Simulation summary

rhombohedral potassium chromium disulfide [No. 166] / vdW-DF-cx / largest single-site spin moment (m_max): 3.105 Bohr magnetons; vs experiment: ordered moment 3.04 μB (for Cr, powder neutron diffraction)
LiCrS2 [C2/m] / AM05 / largest single-site spin moment (m_max): 2.587 Bohr magnetons; vs experiment: LiCrS2 (P-3m1): ordered moment 2.26 μB (powder, for Cr, neutron diffraction)
orthorhombic copper iron tin sulfide [No. 42] / GGA-PBE / largest single-site spin moment (m_max): 3.099 Bohr magnetons
(1 0 0) rutile cobalt fluoride surface, 6.9 Å film / GGA-PBEsol / largest single-site spin moment (m_max): 2.533 Bohr magnetons
marcasite-type ruthenium diarsenide [No. 58], manganese-for-ruthenium substitution (Mn_Ru), 1 in 8 / GGA-PBE / largest single-site spin moment (m_max): 1.252 Bohr magnetons
boron phosphide, oxygen-for-phosphorus substitution (O_P) in a sheet, 1 in 16 / LDA / largest single-site spin moment (m_max): 0.117 Bohr magnetons
Hf2ZrMoO8 [Amm2] / WC / largest single-site spin moment (m_max): 1.640 Bohr magnetons
monoclinic SnVS3Se [No. 11], 2D slab, 2 layers / HSE06 / largest single-site spin moment (m_max): 1.159 Bohr magnetons
LiMgVO4 [Cmcm], neutral V vacancy, 28-atom cell / PBEsol+U / largest single-site spin moment (m_max): 1.273 Bohr magnetons
SiGe5N8 [Pm], neutral Ge vacancy (site 2 of 5), 28-atom cell / GGA-PBE (remark: doubtful) / largest single-site spin moment (m_max): 0.693 Bohr magnetons
triclinic copper metavanadate [No. 2] / GGA-PBEsol / largest single-site spin moment (m_max): 0.554 Bohr magnetons; vs experiment: ordered moment 0.72 μB (triclinic, for Cu, 0 K, powder neutron diffraction with NMR extrapolation)
GdGa3O6 [R3] / r²SCAN / largest single-site spin moment (m_max): 6.751 Bohr magnetons
(0 0 1) beta-manganese dioxide surface, 5.7 Å film / PW91 (remark: not the ground state) / largest single-site spin moment (m_max): 2.726 Bohr magnetons
C15b Ni5Zr, niobium-for-zirconium substitution (Nb_Zr), 1 in 4 / GGA-PBE / largest single-site spin moment (m_max): 0.037 Bohr magnetons
ZrTi3O8 [Pm], neutral Ti interstitial, 24-atom cell / r²SCAN (remark: doubtful) / largest single-site spin moment (m_max): 0.684 Bohr magnetons
KFeF3 [I4/mcm] / HSE06 / largest single-site spin moment (m_max): 3.486 Bohr magnetons; vs experiment: KFeF3 (perovskite, Pm-3m): ordered moment 4.4 μB (for Fe, neutron diffraction)
(0 1 0) orthorhombic MnNa2Cl4 surface [No. 55], 17.6 Å film / revPBE / largest single-site spin moment (m_max): 4.523 Bohr magnetons
monoclinic CrAgSTe [No. 8] / HSEsol / largest single-site spin moment (m_max): 3.168 Bohr magnetons
orthorhombic VNbO4 [No. 65] / HSE06 / largest single-site spin moment (m_max): 1.812 Bohr magnetons
(0 0 1) monoclinic VHfO4 surface [No. 4], 14.9 Å film / vdW-DF-cx / largest single-site spin moment (m_max): 1.076 Bohr magnetons
tetragonal Zr3HfO8 [No. 121], niobium-for-zirconium substitution (Nb_Zr) (site 1 of 2), 1 in 12 / r2SCAN+D3(BJ) (remark: doubtful: differences from other cells or methods may come from unequal k-meshes, smearings or other settings) / largest single-site spin moment (m_max): 0.466 Bohr magnetons
monoclinic SnGeSiN4 [No. 6], bismuth-for-germanium substitution (Bi_Ge) (site 2 of 2), 1 in 4 / r²SCAN / largest single-site spin moment (m_max): 0.227 Bohr magnetons
NiPSe2S, 2D slab / HSE06 (remark: not the ground state) / largest single-site spin moment (m_max): 1.515 Bohr magnetons
CdMnTe2 [P-3m1], (11-20) surface, 4.2 Å film / GGA-PBE / largest single-site spin moment (m_max): 4.283 Bohr magnetons